Relaxed structures from a DFT study of interstitial C in PbZrO3 (Pbam)

They can include metastable forms and reference structures, such as a clean host or a free molecule. Learned potentials proposed many of the starting structures, and made any amorphous part.

A periodic cell (CO48Pb16Zr16, charge +2), relaxed in HSE06 with forces of up to 0.27 eV/Å left:
81
Lattice="-5.9157 0 8.2202 5.9157 0 8.2202 0 11.8259 0" pbc="T T T"
O -0.121 8.926 1.842
O 0.241 2.757 1.976
Zr 1.44 4.44 2.01
Zr -1.376 7.289 2.013
Zr 1.526 10.361 2.136
O -0.037 5.814 2.197
O -0.005 11.775 2.21
Pb -1.541 10.212 3.5
Pb 1.127 1.671 3.962
Pb -1.83 4.389 3.982
O -1.277 1.657 4.106
O 1.638 4.045 4.093
Pb 1.869 7.34 4.121
O -1.655 7.693 4.064
O 1.513 10.082 4.123
O -2.943 5.864 5.735
O 2.948 5.884 5.769
O 0.029 5.932 6.023
C -0.979 10.278 5.951
O -0.254 11.363 5.99
O 2.997 0.025 6.079
O -3.181 0.291 6.069
Zr 4.418 1.474 6.14
Zr 1.41 4.435 6.144
Zr -1.532 7.25 6.109
Zr 1.771 10.329 6.148
Zr -4.205 10.352 6.129
Zr -1.58 1.541 6.158
O -0.282 9.189 6.194
O 0.279 2.694 6.29
O -2.704 3.142 6.333
O 3.214 3.12 6.309
O -3.206 8.589 6.389
O 2.807 8.658 6.357
Pb 4.892 10.313 8.066
O 1.286 10.527 8.149
O -1.168 1.201 8.172
O 4.763 1.287 8.19
Pb -4.655 1.403 8.211
Pb 1.186 1.518 8.237
Pb 4.141 4.324 8.184
O -4.142 4.668 8.186
O 1.795 4.687 8.189
O -1.758 7.024 8.185
O 4.155 7.038 8.19
Pb -4.143 7.531 8.247
O -4.637 10.566 8.168
Pb -1.761 4.385 8.254
Pb 1.829 7.394 8.255
Pb -1.438 10.447 8.715
O 0.192 2.795 9.991
O -3.049 8.796 9.971
O -2.764 3.077 10.054
O 3.184 3.093 10.064
O 2.837 8.745 10.097
O -0.11 8.902 10.113
Zr 4.389 1.446 10.226
Zr 1.501 10.348 10.152
O -2.92 11.807 10.211
Zr -1.502 1.51 10.284
Zr 1.41 4.41 10.26
Zr -1.405 7.329 10.255
O 2.962 11.806 10.335
O -0.007 5.855 10.363
O -0.095 11.69 10.404
O -2.989 5.912 10.601
O 2.938 5.908 10.578
Pb 1.812 7.411 12.203
O -1.302 1.722 12.299
O 1.662 4.042 12.29
O -1.632 7.655 12.309
O 1.461 10.088 12.302
Pb -1.823 4.433 12.376
Pb -1.014 10.294 12.43
Pb 1.214 1.473 12.495
O -0.023 11.717 14.098
O -0.026 5.818 14.207
Zr -1.367 7.325 14.346
Zr 1.436 4.427 14.356
O 0.309 2.714 14.453
O -0.137 8.96 14.501

A periodic cell (CO48Pb16Zr16, charge +1, net moment 1 μB), relaxed in HSE06 with forces of up to 0.30 eV/Å left:
81
Lattice="-5.9157 0 8.2202 5.9157 0 8.2202 0 11.8259 0" pbc="T T T"
O 0.345 2.541 1.889
O -0.216 9.133 1.852
Zr 1.297 4.365 2.056
C -0.79 5.182 2.198
O 0.085 6.257 2.16
O -0.004 11.787 2.521
Pb 1.184 1.454 3.962
O -1.354 1.842 4.112
O 1.639 4.169 4.106
Pb 1.865 7.562 4.051
O -1.738 7.676 4.105
O 1.357 10.01 4.118
Pb -1.155 10.489 4.162
Pb -1.656 4.276 4.498
O 0.034 0.036 5.812
O 3.077 5.804 5.899
O -2.912 11.79 5.992
Zr 4.348 1.474 6.135
O -2.918 5.9 6.099
O 0.069 5.986 6.06
Zr -1.402 7.38 6.139
O 3.047 11.726 6.112
Zr -1.523 1.442 6.202
Zr 1.439 4.47 6.17
Zr -4.374 10.395 6.174
Zr 1.54 10.363 6.161
O -3.22 8.7 6.304
O 2.713 8.678 6.277
O 0.091 2.936 6.425
O 2.984 2.94 6.444
O -2.838 3.028 6.41
O -0.208 9.033 6.363
Pb 4.172 4.398 8.039
Pb -4.686 1.566 8.144
Pb 1.673 7.404 8.108
Pb 4.708 10.429 8.091
O 4.782 1.126 8.202
O -1.206 1.181 8.234
Pb 1.212 1.592 8.165
O -4.278 4.625 8.245
O 1.815 4.846 8.239
O 4.119 7.236 8.223
O -1.689 7.306 8.23
Pb -4.067 7.394 8.243
Pb -1.185 10.19 8.229
O 1.176 10.603 8.225
O -4.733 10.666 8.209
Pb -1.873 4.365 8.287
O 3.055 2.947 9.899
O 0.147 2.934 10.034
O -2.813 3.06 10.085
O 2.609 8.657 10.107
O -0.256 9.079 10.126
O -3.189 8.713 10.156
Zr -1.551 1.447 10.273
Zr 4.375 1.468 10.26
Zr 1.474 4.35 10.267
O 0.215 6.016 10.347
Zr -1.335 7.331 10.275
Zr 4.373 7.727 10.251
Zr -4.379 10.373 10.271
Zr 1.509 10.413 10.272
O -2.983 0.03 10.41
O 3.816 5.593 10.422
O 3.041 11.737 10.389
O -2.879 5.844 10.463
O 0.062 0.076 10.647
Pb -1.891 4.471 12.204
O -1.348 1.803 12.326
O 1.763 4.288 12.303
O -1.613 7.664 12.32
O 1.32 9.996 12.334
Pb -1.142 10.25 12.336
Pb 1.099 1.452 12.392
Pb 1.746 7.552 12.56
O 0.055 0.049 14.02
O 0.087 6.025 14.306
Zr 1.398 4.483 14.363
Zr -1.435 7.381 14.412
O 0.105 2.893 14.543
O -0.235 9.073 14.502

A periodic cell (CO48Pb16Zr16, charge -1, net moment 1 μB), relaxed in HSE06:
81
Lattice="-5.9157 0 8.2202 5.9157 0 8.2202 0 11.8259 0" pbc="T T T"
O -0.167 8.998 1.759
O 0.176 2.819 1.923
Zr 1.406 4.478 2.065
O 0.035 5.962 2.143
Zr -1.423 7.393 2.056
Zr 1.492 10.395 2.119
O -0.068 0.015 2.64
Pb 1.821 7.514 4.035
Pb 1.086 1.52 4.117
O -1.383 1.87 4.142
O 1.632 4.146 4.121
Pb -1.856 4.528 4.105
O -1.564 7.621 4.093
O 1.261 9.985 4.16
Pb -1.173 10.439 4.21
O -2.919 5.859 5.849
O -0.039 11.823 5.842
O 3.013 5.85 5.899
O -2.99 0.023 5.961
O 2.957 11.823 6.023
O -0.01 5.929 6.117
O -3.218 8.632 6.116
Zr -1.58 1.497 6.17
Zr 4.354 1.486 6.153
Zr 1.399 4.49 6.161
Zr -1.429 7.398 6.162
Zr 1.549 10.375 6.178
O 2.75 8.724 6.346
O 0.154 2.852 6.417
O -2.813 3.09 6.436
O 3.092 3.054 6.423
O -0.204 9.016 6.405
O -1.233 1.201 8.227
O 4.73 1.219 8.228
Pb -4.729 1.621 8.225
Pb 1.15 1.633 8.225
Pb -1.82 4.391 8.227
Pb 4.071 4.389 8.225
O 1.75 4.734 8.227
O -4.178 4.772 8.227
O 4.101 7.105 8.227
O -1.835 7.245 8.228
Pb -4.181 7.485 8.231
Pb 1.77 7.458 8.229
O -3.919 10.162 8.227
Pb -1.135 10.308 8.228
Pb 4.655 10.318 8.229
O 1.219 10.622 8.227
C -4.948 11.049 8.227
O 0.155 2.851 10.038
O -2.811 3.091 10.018
O 3.096 3.057 10.034
O -0.204 9.015 10.049
O 2.754 8.728 10.107
Zr -1.58 1.496 10.285
Zr 4.354 1.485 10.301
Zr 1.399 4.49 10.293
O -0.013 5.926 10.337
Zr -1.429 7.397 10.294
O -3.216 8.635 10.339
Zr 1.549 10.375 10.278
O 2.954 -0.001 10.434
O -2.991 0.024 10.493
O -2.921 5.86 10.602
O 3.009 5.855 10.556
O -0.039 11.824 10.615
Pb -1.172 10.438 12.248
Pb 1.088 1.517 12.335
O -1.385 1.87 12.313
O 1.631 4.147 12.332
Pb -1.855 4.529 12.346
O 1.26 9.985 12.294
Pb 1.821 7.511 12.422
O -1.565 7.619 12.362
O -0.066 0.017 13.815
O 0.038 5.966 14.311
Zr 1.493 10.395 14.335
Zr 1.405 4.478 14.388
Zr -1.423 7.394 14.399
O 0.171 2.824 14.533
O -0.169 9.001 14.693

A periodic cell (CO48Pb16Zr16, charge -2), relaxed in HSE06 with forces of up to 0.11 eV/Å left:
81
Lattice="-5.9157 0 8.2202 5.9157 0 8.2202 0 11.8259 0" pbc="T T T"
O -0.153 8.948 1.788
O 0.187 2.802 2.006
Zr 1.394 4.465 2.051
O 0.007 5.93 2.128
Zr -1.437 7.372 2.066
Zr 1.468 10.419 2.074
O -0.081 0.006 2.634
Pb 1.807 7.55 4.033
Pb 1.091 1.545 4.087
O -1.383 1.853 4.141
O 1.632 4.143 4.125
O -1.549 7.606 4.097
Pb -1.865 4.511 4.158
O 1.247 10.005 4.159
Pb -1.156 10.432 4.22
O -2.941 5.879 5.848
O 2.998 5.848 5.892
O -0.053 11.811 5.865
O 2.953 0.01 6.027
O -3.017 0.072 5.997
O -0.029 5.915 6.133
O -3.202 8.657 6.097
Zr -1.564 1.507 6.164
Zr 4.372 1.488 6.171
Zr 1.407 4.498 6.16
Zr -1.443 7.402 6.164
Zr 1.563 10.382 6.178
O 2.724 8.697 6.289
O 0.178 2.844 6.412
O -2.757 3.148 6.355
O 3.099 3.054 6.439
O -0.207 9.013 6.402
O -1.238 1.237 8.227
O 4.757 1.24 8.227
Pb -4.601 1.501 8.223
Pb 1.157 1.631 8.226
Pb -1.823 4.411 8.227
Pb 4.077 4.384 8.226
O -4.164 4.749 8.227
O 1.759 4.746 8.227
O 4.081 7.105 8.228
O -1.842 7.253 8.228
Pb 1.765 7.465 8.231
Pb -4.201 7.574 8.237
O -3.92 10.087 8.228
Pb -1.145 10.307 8.228
Pb 4.696 10.291 8.228
O 1.22 10.599 8.228
C -4.998 11.059 8.229
O 0.178 2.843 10.043
O 3.101 3.058 10.016
O -2.758 3.146 10.092
O -0.207 9.012 10.052
O 2.727 8.7 10.167
Zr -1.565 1.506 10.291
Zr 4.372 1.489 10.282
Zr 1.407 4.498 10.295
O -0.031 5.913 10.321
Zr -1.442 7.402 10.293
Zr 1.563 10.383 10.278
O 2.952 0.013 10.428
O -3.203 8.658 10.355
O -3.017 0.07 10.456
O -2.942 5.878 10.605
O 2.994 5.852 10.559
O -0.053 11.812 10.589
Pb -1.155 10.432 12.237
O -1.389 1.851 12.313
O 1.632 4.146 12.329
Pb -1.864 4.511 12.299
O 1.247 10.006 12.296
Pb 1.092 1.544 12.367
Pb 1.807 7.549 12.425
O -1.553 7.606 12.358
O -0.078 0.008 13.82
O 0.009 5.933 14.325
O 0.18 2.809 14.444
Zr 1.393 4.467 14.404
Zr -1.437 7.374 14.391
Zr 1.471 10.417 14.383
O -0.156 8.952 14.661

A periodic cell (CO48Pb16Zr16, net moment 2 μB), relaxed in HSE06 with forces of up to 0.35 eV/Å left:
81
Lattice="-5.9157 0 8.2202 5.9157 0 8.2202 0 11.8259 0" pbc="T T T"
O 0.175 2.872 1.772
O -0.177 8.998 1.806
Zr 1.418 4.468 2.04
Zr -1.403 7.386 2.032
O 0.03 5.949 2.161
O 0.018 0.03 2.394
Pb 1.846 7.474 4.019
Pb 1.199 1.485 4.059
O -1.167 1.965 4.069
O 1.647 4.098 4.087
Pb -1.827 4.515 4.109
O -1.652 7.675 4.086
O 1.476 10.061 4.081
Pb -1.172 10.396 4.099
C -2.96 0.028 5.279
O -0.013 0.001 5.756
O -2.966 5.941 5.838
O 2.948 5.937 5.765
O -0.021 5.91 6.02
O 2.931 0.046 6.083
Zr 4.37 1.469 6.142
Zr 1.447 4.516 6.146
Zr -1.417 7.406 6.136
Zr 1.551 10.377 6.134
Zr -1.355 1.625 6.155
O -2.722 3.118 6.339
O -0.182 9.026 6.339
O 0.276 2.834 6.372
O 3.195 3.146 6.357
O 2.764 8.749 6.389
O -3.156 8.778 6.351
O -2.966 0.033 6.586
O -1.077 1.225 8.203
O 4.727 1.194 8.22
Pb -4.751 1.569 8.216
Pb -1.793 4.412 8.223
Pb 4.144 4.367 8.225
O -4.137 4.757 8.198
O 1.789 4.762 8.194
O -1.772 7.119 8.199
O 4.125 7.092 8.197
Pb -4.125 7.458 8.212
Pb 1.779 7.496 8.219
Pb -1.166 10.305 8.206
O -4.826 10.631 8.203
O 1.19 10.665 8.221
Pb 1.253 1.553 8.291
Pb 4.675 10.307 8.287
O 0.152 2.891 10.024
O -2.79 3.094 10.008
O 3.116 3.077 10.032
O -3.17 8.725 10.045
O 2.764 8.748 10.048
O -0.222 9.042 10.03
Zr -1.534 1.496 10.243
Zr -4.377 10.383 10.241
Zr 4.393 1.503 10.287
Zr 1.416 4.47 10.258
Zr -1.407 7.384 10.253
Zr 1.54 10.377 10.279
O -2.921 11.813 10.273
O 0.033 5.966 10.377
O 2.988 11.823 10.42
O 0.024 0.035 10.614
O -2.938 5.918 10.584
O 2.975 5.919 10.566
Pb -1.185 10.368 12.197
Pb 1.159 1.492 12.344
O -1.466 1.8 12.302
O 1.656 4.191 12.312
Pb -1.845 4.394 12.327
Pb 1.832 7.366 12.271
O -1.645 7.76 12.305
O 1.183 9.899 12.283
O 0 0.021 13.985
O -0.03 5.909 14.241
Zr 1.412 4.477 14.362
Zr -1.456 7.361 14.36
Zr 1.359 10.237 14.366
O 0.219 2.817 14.553
O -0.227 8.987 14.613

A periodic cell (CO48Pb16Zr16), relaxed in HSE06:
81
Lattice="-5.9157 0 8.2202 5.9157 0 8.2202 0 11.8259 0" pbc="T T T"
O 0.197 2.874 1.744
O -0.237 9.047 1.892
Zr 1.424 4.491 2.033
Zr -1.421 7.38 2.039
O 0.018 5.95 2.155
O 0.004 0.025 2.406
O -1.118 2.024 4.038
Pb -1.072 10.346 4.013
Pb 1.172 1.554 4.093
O 1.644 4.117 4.079
Pb -1.809 4.478 4.104
Pb 1.836 7.463 4.051
O -1.644 7.7 4.092
O 1.337 10.036 4.087
C -2.955 0.022 5.327
O -0.007 0.009 5.791
O 2.955 5.931 5.782
O -2.959 5.934 5.85
O -0.017 5.915 6.02
O 2.947 0.029 6.056
Zr -1.429 1.56 6.126
Zr 1.432 4.503 6.141
Zr -1.419 7.396 6.134
Zr 1.539 10.392 6.147
Zr 4.379 1.459 6.151
O 0.266 2.828 6.333
O -2.743 3.108 6.337
O 3.186 3.127 6.333
O -3.155 8.767 6.34
O 2.753 8.751 6.354
O -0.178 9.007 6.383
O -2.958 0.022 6.612
O 4.721 1.208 8.218
O -1.084 1.28 8.225
Pb -4.777 1.622 8.226
Pb 1.222 1.572 8.239
Pb -1.798 4.387 8.193
Pb 4.139 4.362 8.205
O -4.125 4.749 8.195
O 1.774 4.725 8.192
O -1.787 7.125 8.198
O 4.144 7.136 8.195
Pb -4.121 7.486 8.19
Pb 1.783 7.502 8.206
Pb -1.137 10.256 8.227
Pb 4.704 10.292 8.235
O -4.819 10.572 8.225
O 1.198 10.652 8.22
O -2.768 3.101 10.031
O 3.147 3.099 10.043
O -0.225 9.02 9.992
O 0.224 2.831 10.107
O -3.173 8.737 10.057
O 2.751 8.745 10.055
Zr -1.543 1.481 10.23
Zr -1.414 7.364 10.249
Zr -4.366 10.395 10.23
O -2.934 0.001 10.3
Zr 4.383 1.496 10.293
Zr 1.431 4.478 10.261
Zr 1.547 10.381 10.288
O 2.977 0.008 10.415
O 0.022 5.945 10.37
O 0.022 0.025 10.625
O -2.947 5.926 10.589
O 2.97 5.924 10.556
Pb 1.071 1.527 12.254
O -1.327 1.823 12.308
O 1.647 4.162 12.314
Pb -1.835 4.407 12.338
Pb 1.813 7.399 12.291
O -1.643 7.747 12.297
O 1.13 9.841 12.254
Pb -1.161 10.299 12.256
O 0.011 0.027 14.021
O -0.011 5.927 14.237
Zr 1.432 10.305 14.342
Zr 1.417 4.482 14.355
Zr -1.438 7.374 14.358
O 0.196 2.85 14.6
O -0.24 9.016 14.56

A periodic cell (CO48Pb16Zr16, charge +4), relaxed in DD-RSH-CAM with forces of up to 0.16 eV/Å left:
81
Lattice="-5.9157 0 8.2202 5.9157 0 8.2202 0 11.8259 0" pbc="T T T"
O 0.054 2.896 1.711
Zr -1.418 7.348 2.049
O -0.237 9.029 1.977
Zr -1.472 1.492 2.094
Zr 1.48 4.411 2.157
O -0.093 5.838 2.298
O 0.014 0.04 2.37
Pb 1.878 7.438 4.038
Pb -1.13 10.191 3.966
Pb 1.166 1.322 4.137
O -1.22 1.885 4.125
O -1.644 7.668 4.135
O 1.274 10.09 4.101
O 1.144 4.055 4.21
Pb -1.212 4.598 4.158
O 2.903 5.984 5.82
O 0.026 0.132 5.908
Zr -1.658 1.38 6.002
O -0.109 5.824 6.037
O -3.011 5.9 5.991
O -2.975 11.795 6
O 2.938 0.02 6.133
Zr 1.526 10.328 6.121
Zr 1.616 4.558 6.216
Zr -1.405 7.388 6.159
Zr -4.388 10.357 6.181
O -2.916 2.974 6.269
O -3.167 8.726 6.329
O 2.79 8.765 6.275
O 3.033 3.034 6.405
O -0.191 9.013 6.398
O 0.027 2.941 7.087
Pb 2.044 1.061 8.221
O 4.461 1.253 8.218
O -1.215 1.57 8.219
Pb -4.632 1.852 8.218
C -0.34 2.523 8.22
Pb 4.352 4.205 8.219
O -4.307 4.526 8.22
Pb -2.017 4.774 8.187
O 1.822 4.941 8.218
O -1.792 7.203 8.219
O 4.202 7.247 8.219
Pb 1.834 7.496 8.218
Pb -4.134 7.595 8.216
Pb -1.067 10.218 8.223
Pb 4.741 10.204 8.22
O -4.741 10.399 8.218
O 1.271 10.55 8.219
O 0.026 2.942 9.351
O 3.032 3.033 10.028
O -0.191 9.011 10.04
O -3.165 8.729 10.106
O -2.917 2.972 10.179
Zr 1.615 4.558 10.22
O 2.788 8.764 10.164
O 2.938 0.021 10.303
Zr -1.406 7.381 10.276
Zr 1.526 10.327 10.316
Zr -4.386 10.357 10.256
Zr -1.658 1.38 10.435
O -0.106 5.824 10.405
O -2.974 11.794 10.437
O 0.028 0.132 10.527
O -3.015 5.909 10.471
O 2.904 5.985 10.611
O 1.146 4.055 12.226
Pb 1.165 1.318 12.3
O -1.215 1.884 12.312
Pb -1.222 4.596 12.268
O -1.641 7.673 12.302
O 1.273 10.083 12.336
Pb 1.878 7.445 12.392
Pb -1.134 10.181 12.47
O 0.016 0.04 14.067
O -0.094 5.837 14.141
Zr -1.474 1.489 14.343
Zr 1.468 4.41 14.272
Zr -1.42 7.348 14.388
O -0.237 9.028 14.461
O 0.055 2.894 14.728

A periodic cell (CO48Pb16Zr16, charge +3, net moment 1 μB), relaxed in DD-RSH-CAM with forces of up to 0.12 eV/Å left:
81
Lattice="-5.9157 0 8.2202 5.9157 0 8.2202 0 11.8259 0" pbc="T T T"
O 0.078 2.884 1.775
O -0.242 9.037 1.969
Zr -1.499 1.484 2.094
Zr 1.464 4.413 2.126
Zr -1.433 7.352 2.052
O -0.103 5.847 2.289
O 0.017 0.043 2.377
Pb -1.135 10.192 3.946
Pb 1.869 7.374 4.039
Pb 1.151 1.339 4.114
O -1.219 1.877 4.133
O -1.655 7.685 4.128
O 1.284 10.108 4.091
O 1.146 4.077 4.208
Pb -1.247 4.568 4.154
O 2.883 5.976 5.827
O 0.06 0.16 5.919
O -3.046 5.949 5.899
O -0.121 5.827 6.035
O -2.964 0.001 6.056
Zr -1.632 1.419 6.057
Zr 1.519 10.324 6.105
O 2.965 11.816 6.082
Zr 1.562 4.531 6.216
Zr -1.422 7.381 6.167
Zr -4.371 10.363 6.187
O -2.86 3.054 6.253
O 2.785 8.769 6.308
O 3.038 3.032 6.408
O -3.163 8.744 6.359
O -0.196 9.014 6.384
O 0.008 3.002 7.049
Pb 1.937 1.04 8.222
O 4.666 1.252 8.217
O -1.168 1.528 8.217
Pb -4.778 1.721 8.219
C -0.105 2.371 8.218
Pb 4.268 4.233 8.22
O -4.302 4.589 8.217
Pb -1.938 4.584 8.22
O 1.853 4.926 8.218
O -1.79 7.191 8.218
O 4.188 7.208 8.219
Pb -4.11 7.527 8.223
Pb 1.832 7.492 8.219
Pb -1.092 10.214 8.223
Pb 4.732 10.231 8.224
O -4.765 10.469 8.218
O 1.243 10.582 8.217
O 0.005 3.003 9.386
O 3.036 3.032 10.024
O -0.193 9.012 10.05
O -3.16 8.749 10.075
O 2.788 8.772 10.124
O -2.86 3.055 10.181
Zr 1.561 4.531 10.221
Zr -1.421 7.38 10.272
Zr 1.519 10.323 10.333
Zr -4.37 10.366 10.25
O -2.964 0.003 10.379
Zr -1.632 1.421 10.378
O -0.122 5.826 10.399
O 2.965 11.818 10.35
O 0.061 0.162 10.512
O -3.048 5.953 10.531
O 2.883 5.976 10.61
O 1.145 4.075 12.227
Pb 1.15 1.338 12.325
O -1.218 1.876 12.302
Pb -1.246 4.564 12.287
O -1.655 7.683 12.309
O 1.284 10.108 12.345
Pb 1.867 7.371 12.405
Pb -1.138 10.192 12.499
O 0.016 0.041 14.056
O -0.102 5.846 14.147
Zr -1.499 1.483 14.343
Zr 1.465 4.412 14.311
Zr -1.433 7.351 14.386
O -0.244 9.037 14.465
O 0.08 2.881 14.659

A periodic cell (CO48Pb16Zr16, charge +2), relaxed in DD-RSH-CAM with forces of up to 0.22 eV/Å left:
81
Lattice="-5.9157 0 8.2202 5.9157 0 8.2202 0 11.8259 0" pbc="T T T"
O 0.254 2.756 2.014
Zr 1.431 4.478 2.03
Zr -1.386 7.268 2.003
O -0.118 8.904 1.962
O -0.012 11.725 2.007
O -0.049 5.801 2.131
Pb -1.387 10.176 3.451
Pb 1.154 1.769 4.026
Pb -1.859 4.435 3.953
O -1.209 1.58 4.088
O 1.631 4.085 4.086
Pb 1.886 7.444 4.125
O -1.653 7.584 4.067
O 1.395 10.158 4.104
O -2.947 5.836 5.844
O 2.938 5.84 5.79
O -3.178 0.359 6.065
Zr -1.575 1.567 6.136
Zr 1.384 4.477 6.146
O 0.024 5.935 6.055
Zr -1.534 7.233 6.121
C -1.065 10.305 6.135
Zr 1.725 10.345 6.119
Zr -4.102 10.442 6.123
O -0.297 11.363 6.134
O 3.02 11.798 6.131
O 0.3 2.696 6.174
O 3.253 3.083 6.177
O -2.703 3.153 6.249
O -3.254 8.56 6.189
O 2.721 8.634 6.165
O -0.375 9.202 6.17
Pb 4.975 10.3 7.955
O -4.516 10.206 8.148
O -1.214 1.5 8.166
O 4.708 1.585 8.182
Pb -4.708 1.655 8.195
Pb 4.096 4.129 8.199
O -4.212 4.393 8.187
O 1.729 4.359 8.174
O -1.745 7.248 8.175
O 4.137 7.28 8.188
Pb -4.122 7.718 8.208
O 1.444 10.137 8.161
Pb 1.123 1.683 8.284
Pb -1.837 4.263 8.287
Pb 1.803 7.71 8.293
Pb -1.431 10.32 8.833
O 0.214 2.792 10.111
O -2.768 3.038 10.117
O -3.039 8.8 10.071
O -0.014 11.746 10.148
O 3.183 3.053 10.153
Zr 1.409 4.475 10.245
Zr -1.41 7.284 10.248
O -0.125 8.921 10.21
Zr 1.54 10.417 10.192
O -2.87 11.761 10.178
Zr 4.42 1.438 10.25
Zr -1.504 1.483 10.283
O -0.003 5.865 10.281
O 2.824 8.741 10.255
Zr -4.368 10.389 10.335
O 3.036 11.763 10.319
O 2.968 5.85 10.498
O -2.97 5.878 10.485
O -1.202 1.582 12.303
O 1.651 4.081 12.286
O -1.666 7.586 12.3
Pb 1.846 7.572 12.266
O 1.391 10.161 12.326
Pb 1.239 1.681 12.411
Pb -1.852 4.384 12.443
Pb -0.967 10.114 12.528
Zr -1.479 1.423 14.34
Zr 1.433 4.469 14.348
O -0.067 5.785 14.257
O 0.329 2.7 14.375
Zr -1.416 7.256 14.374
O -0.213 8.908 14.393
O -0.018 11.634 14.383

A periodic cell (CO48Pb16Zr16, charge +1, net moment 1 μB), relaxed in DD-RSH-CAM:
81
Lattice="-5.9157 0 8.2202 5.9157 0 8.2202 0 11.8259 0" pbc="T T T"
O 0.342 2.567 1.935
O -0.225 9.165 1.89
Zr 1.287 4.398 2.055
O 0.111 6.298 2.125
C -0.746 5.243 2.164
O -0.003 11.805 2.519
Pb 1.144 1.501 3.934
Pb 1.869 7.625 4.045
O -1.327 1.824 4.117
O 1.652 4.214 4.106
O -1.744 7.655 4.117
O 1.331 10.031 4.12
Pb -1.105 10.483 4.164
Pb -1.703 4.237 4.441
O 0.009 0.009 5.861
O 3.024 5.861 6.008
O -2.929 11.816 6.006
Zr 4.332 1.455 6.139
O 0.032 5.949 6.083
Zr -1.396 7.352 6.137
O 3.027 11.743 6.142
Zr -1.533 1.436 6.192
Zr 1.433 4.485 6.171
O -2.936 5.909 6.168
O 2.719 8.708 6.246
Zr -4.36 10.423 6.17
Zr 1.537 10.393 6.162
O -3.223 8.711 6.278
O -0.192 8.995 6.343
O 0.128 2.906 6.402
O -2.806 3.042 6.35
O 3.03 2.973 6.377
Pb 1.761 7.483 8.043
Pb 4.75 10.365 8.025
Pb 1.134 1.635 8.149
Pb -4.734 1.655 8.137
Pb 4.119 4.315 8.064
O 4.773 1.22 8.205
O -1.222 1.306 8.236
O -4.268 4.461 8.238
O 1.795 4.723 8.25
O -1.68 7.434 8.239
O 4.135 7.388 8.214
Pb -4.026 7.454 8.246
Pb -1.156 10.056 8.238
O 1.197 10.468 8.226
O -4.728 10.576 8.205
Pb -1.908 4.297 8.288
O 3.102 2.99 9.98
O 0.167 2.896 10.083
O -2.775 3.07 10.181
O -3.215 8.723 10.187
O 2.613 8.672 10.157
O -0.257 9.049 10.179
Zr -1.557 1.4 10.281
Zr 4.36 1.448 10.252
Zr 1.444 4.336 10.274
O 0.169 5.958 10.347
Zr -1.325 7.285 10.285
Zr 4.378 7.756 10.261
Zr -4.389 10.395 10.263
Zr 1.516 10.434 10.269
O -3.001 0.037 10.398
O 3.881 5.636 10.37
O -2.877 5.838 10.39
O 3.027 11.752 10.376
O 0.042 0.048 10.592
Pb -1.935 4.38 12.147
O -1.314 1.761 12.329
O 1.768 4.301 12.309
O -1.633 7.636 12.316
O 1.318 10.027 12.334
Pb -1.115 10.174 12.315
Pb 1.055 1.471 12.427
Pb 1.779 7.628 12.553
O 0.043 0.033 14.079
O 0.061 5.989 14.338
Zr 1.398 4.5 14.36
Zr -1.423 7.342 14.397
O 0.153 2.853 14.495
O -0.234 9.059 14.457

A periodic cell (CO48Pb16Zr16), relaxed in DD-RSH-CAM with forces of up to 0.37 eV/Å left:
81
Lattice="-5.9157 0 8.2202 5.9157 0 8.2202 0 11.8259 0" pbc="T T T"
O 0.217 2.872 1.79
Zr 1.429 4.513 2.032
Zr -1.422 7.34 2.04
O -0.259 9.041 1.96
O 0.019 5.948 2.135
O -0.009 0.002 2.337
O -1.121 1.987 4.039
Pb 1.867 7.535 4.019
Pb -1.073 10.275 3.964
Pb 1.155 1.639 4.107
O 1.658 4.137 4.08
Pb -1.843 4.394 4.121
O -1.67 7.681 4.091
O 1.311 10.062 4.089
C -2.954 0.019 5.349
O 0.006 0.027 5.883
O -2.954 5.926 5.91
O 2.961 5.919 5.859
O -0.018 5.917 6.046
O 2.949 0.026 6.067
Zr 4.387 1.424 6.141
Zr -1.417 1.541 6.127
Zr 1.423 4.531 6.142
Zr -1.421 7.369 6.13
Zr 1.534 10.419 6.138
O 0.276 2.827 6.267
O -2.71 3.121 6.282
O 3.198 3.115 6.279
O -3.182 8.75 6.294
O 2.74 8.757 6.309
O -0.192 8.998 6.348
O -2.955 0.016 6.613
O 4.698 1.359 8.214
O -1.116 1.458 8.231
Pb -4.807 1.721 8.199
Pb 1.178 1.686 8.242
Pb 4.09 4.241 8.197
Pb -1.837 4.305 8.186
O 1.738 4.55 8.196
O -4.14 4.604 8.193
O -1.777 7.265 8.2
O 4.176 7.304 8.201
Pb -4.085 7.577 8.19
Pb 1.832 7.627 8.198
Pb -1.101 10.157 8.2
Pb 4.752 10.182 8.235
O -4.782 10.394 8.233
O 1.221 10.508 8.221
O -0.242 9.011 10.036
O -2.739 3.111 10.09
O 3.17 3.096 10.098
O -3.198 8.737 10.124
O 2.732 8.754 10.118
Zr -1.55 1.46 10.243
O 0.258 2.822 10.183
Zr -1.413 7.333 10.247
Zr -4.36 10.431 10.242
O -2.938 0.009 10.289
Zr 4.391 1.462 10.289
Zr 1.436 4.513 10.265
Zr 1.544 10.423 10.286
O 2.972 0.016 10.404
O 0.013 5.931 10.351
O -2.958 5.936 10.54
O 2.963 5.929 10.484
O 0.018 0.029 10.565
Pb 1.075 1.606 12.214
Pb -1.14 10.234 12.237
O -1.3 1.798 12.311
O 1.673 4.179 12.312
Pb 1.844 7.491 12.269
O -1.659 7.723 12.296
O 1.134 9.876 12.256
Pb -1.869 4.341 12.356
O 0.004 0.006 14.115
O -0.012 5.932 14.258
Zr 1.422 10.314 14.342
Zr 1.41 4.515 14.351
Zr -1.438 7.355 14.355
O -0.249 9.015 14.506
O 0.208 2.861 14.555
